1. cubic Rb₂KRuF₆ in Fm3̄m: HSE06 hybrid DFT largest single-site spin moment (m_max) 0.871 μB
2. trigonal V₂Sn₃S₂Se₈ in P3m1: PBEsol+DMFT largest long-lived d-shell local moment in the paramagnetic state 1.276 μB, max. instantaneous d moment 2.060 μB, quasiparticle mass renormalisation 2.152
3. Zr4Fe7Ge6 in Im-3m, +4.5% biaxial strain in the (001) plane, other dimensions held: DFT (PBEsol) (remark: doubtful) DOS within ~0.4 eV of EF 0.854 states/eV per atom, spin polarization near the Fermi level -28.16 %, largest single-site spin moment (m_max) 1.619 μB, E(ε) − E(0) 62.72 meV/atom, average in-plane stress (tensile positive) 14.25 GPa
4. cubic ordered Si₀.₅Sn₀.₅ in F4̄3m, under biaxial strain of +1.5% in the (111) plane: SCAN0 calculated Eg^dir 1.979 eV, E(ε) − E(0) 6.159 meV/atom, average in-plane stress (tensile positive) 2.413 GPa
5. monoclinic Li₃BiO₄ in P2/c: HSE06 hybrid DFT atomic volume 10.2 Å³/atom
6. cubic ZnIn₂ in Fm3̄m: SCAN DOS within ~0.2 eV of EF 0.345 states/eV per atom
7. monoclinic C₁₃H₁₁Br₂N₂Sb in Cm, under biaxial strain of +0.8% in the (001) plane: GW (G₀W₀@r2SCAN) calculated energy band gap 4.25 eV
8. cubic perovskite CsMnCl₃, under biaxial strain of -1.5% in the (001) plane: DFT (PBEsol) largest single-site spin moment (m_max) 4.291 μB, MAE per atom (> 0 for easy axis) 0.003 meV/atom, MAE per unit volume (positive for easy-axis anisotropy) 0.017 MJ/m³, local orbital moment on the most magnetic species 0.005 μB, E(ε) − E(0) 2.837 meV/atom, average in-plane stress (tensile positive) -1.155 GPa
9. La2Fe17 in R-3m: MACE-MPA-0 (machine-learned potential) atomic volume 14.3 Å³/atom
10. tetragonal Mg₂CuInSe₄ in I4̄, pressurized to 6 GPa: DFT (PBEsol) calculated energy band gap 1.02 eV
11. tetragonal BiFeO₃ in P4mm, uniaxial strain ∥ [110]: +2.4%: r2SCAN+rVV10 atomic volume 13.0 Å³/atom; vs observed: unstrained BiFeO3 (R3c): volume = 12.40 Å³/atom (10 K, diffraction)
12. GdSn3 in P4/mmm: DFT (PBEsol) total magnetic moment per atom 0.00 μB/atom
13. NiPdSi in P4/nmm: r2SCAN meta-GGA DOS within ~0.2 eV of EF 0.131 states/eV per atom
14. tetragonal CoNiGa₂ in P4mm: r2SCAN meta-GGA (remark: doubtful: the cells may be in different spin or electronic states, so their differences needn't come from the stated change) DOS within ~0.4 eV of EF 0.488 states/eV per atom, energy measured from that of the P4/mmm ordering with an unlike-pair fraction of 11% 12.78 meV/atom
15. tetragonal Ta₂MnPd₉ in I4/mmm, uniaxial strain ∥ [100]: -2.4%: r2SCAN meta-GGA (remark: not the ground state) total magnetic moment per atom 0.42 μB/atom
16. TiW5Ge2 in P-4m2, at 12 GPa: r2SCAN-L DOS within ~0.2 eV of EF 0.410 states/eV per atom
17. orthorhombic ordered Ba₀.₅Sr₀.₅RuO₃ in Imm2, uniaxial [001] strain of +1.5%, laterally clamped: r2SCAN meta-GGA DOS within ~0.2 eV of EF 0.261 states/eV per atom, spin polarization near the Fermi level -78.98 %, largest single-site spin moment (m_max) 1.418 μB, E(ε) − E(0) 2.353 meV/atom, uniaxial stress σ (positive in tension) 4.380 GPa
18. monoclinic Mg₂MoO₄ in C2/c: DFT (PBEsol) CBM effective mass 1.03 m_e
19. rhombohedral ordered Si₀.₂Ge₀.₈ in R3̄m, pressurized to 3 GPa: HSE06 hybrid DFT calculated Eg^dir 1.167 eV; vs observed: Si0.2Ge0.8 (hexagonal (lonsdaleite, 2H) random alloy, P63/mmc): band gap = 0.57 eV (nanostructure, 4 K, photoluminescence)
20. triclinic NaZn₂AlSe₄ in P1: DFT (PBEsol) harmonic mean of the directional hole effective masses 0.534 m_e, energy relative to the I4̄2m ordering 23.14 meV/atom
21. orthorhombic CaLaIrPt in Amm2: vdW-DF-cx E_f -0.72 eV/atom
22. tetragonal RuGa₂ in P4/mmm: r2SCAN meta-GGA atomic volume 16.7 Å³/atom
23. orthorhombic Ca₂CuO₃ in Immm: r2SCAN meta-GGA maximum first-shell Ca–neighbour separation r_max 2.497 Å
24. tetragonal ordered Cd₀.₆Hg₀.₄S₀.₆Te₀.₄ in I4̄m2: r2SCAN meta-GGA (remark: without LO-TO splitting) ω_max(Γ) 261 cm^-1
25. tetragonal CeCoSi in P4/nmm, uniaxial strain ∥ [001]: +1.5%: r2SCAN+rVV10 DOS within ~0.2 eV of EF 0.984 states/eV per atom, spin polarization near the Fermi level 82.18 %, largest single-site spin moment (m_max) 0.703 μB
26. rhombohedral Pd₃Cu₂In₂ in R3̄m, under biaxial strain of -0.5% in the (0001) plane: HSE06 hybrid DFT DOS within ~0.2 eV of EF 0.283 states/eV per atom, E(ε) − E(0) 0.667 meV/atom, average in-plane stress (tensile positive) -1.336 GPa
27. tetragonal MgSnSe₂ in P4/nmm: r2SCAN meta-GGA atomic volume 24.4 Å³/atom
28. tetragonal Mg₂Ir₄InGe₃ in P4̄m2: PET-OMat-S (machine-learned potential) atomic volume 18.1 Å³/atom
29. Ba2Pd6GaAs in R-3m: HSE06 hybrid DFT (remark: doubtful) calculated Eg^dir 0.221 eV
30. monoclinic ordered Ga₀.₅Al₀.₅As₀.₁₂₅P₀.₁₂₅Sb₀.₇₅ in Cm: TPSS calculated energy band gap 0.00 eV
31. hexagonal Te₂Se in P6₃mc, uniaxial strain ∥ [0001]: +1.5%: revM11 calculated energy band gap 4.39 eV
32. Hg4ZnSeTe4 in Cm: PET-MAD-S 1.6 (machine-learned potential) atomic volume 32.7 Å³/atom